First-principles data

- HfBaAs₂ (P6₃/mmc): PET-OMat-S (machine-learned potential) (remark: without LO-TO splitting) highest phonon wavenumber at q = 0 (without LO–TO splitting) 190 cm^-1
- GaTaZr (P4/nmm): PBEsol (remark: without LO-TO splitting) highest phonon wavenumber at q = 0 (without LO–TO splitting) 223 cm^-1
- Ga₂CoRh₃ (P3̄m1): PET-OMat-S (machine-learned potential) (remark: without LO-TO splitting) highest phonon wavenumber at q = 0 (without LO–TO splitting) 216 cm^-1
- beta-As₂Te₃, -4.5% strain along [0001], no Poisson relaxation: CHGNet 0.3.0+D3(BJ) (machine-learned potential) (remark: without LO-TO splitting) highest phonon wavenumber at q = 0 (without LO–TO splitting) 145 cm^-1; vs lab value: unstrained As2Te3 (R-3m): highest zone-centre phonon 198.3 cm⁻¹ (powder, 295 K, Raman scattering)
- PtS₆F₂ (C2/m): r2SCAN+rVV10 (remark: without LO-TO splitting) highest phonon wavenumber at q = 0 (without LO–TO splitting) 552 cm^-1
- BiAl₂SbO₈ (Cmmm): PBEsol (remark: without LO-TO splitting) highest phonon wavenumber at q = 0 (without LO–TO splitting) 756 cm^-1
- MnP-type PtGe, +1.5% equibiaxial strain in (100), other strain components zero: r2SCAN (remark: without LO-TO splitting) highest phonon wavenumber at q = 0 (without LO–TO splitting) 242 cm^-1
- IrPbNaH₆ (F4̄3m): SevenNet-0 (machine-learned potential) (remark: without LO-TO splitting) highest phonon wavenumber at q = 0 (without LO–TO splitting) 2043 cm^-1
- Sn₂Pb₃SeTe₄ (R3̄m), (112̄0) plane strained biaxially by +1.6%: HSE06 (remark: without LO-TO splitting) highest phonon wavenumber at q = 0 (without LO–TO splitting) 135 cm^-1
- SnAu₂Ba₂SbGe₄ (Amm2): PBEsol (remark: without LO-TO splitting) highest phonon wavenumber at q = 0 (without LO–TO splitting) 196 cm^-1
- Fe₂SrBaC₆ (Fm3̄m), at the lattice parameters of BaSrFe₂O₆: PBEsol (remark: without LO-TO splitting) highest phonon wavenumber at q = 0 (without LO–TO splitting) 716 cm^-1
- HfSe₂ (Pnma): HISS (remark: without LO-TO splitting) highest phonon wavenumber at q = 0 (without LO–TO splitting) 229 cm^-1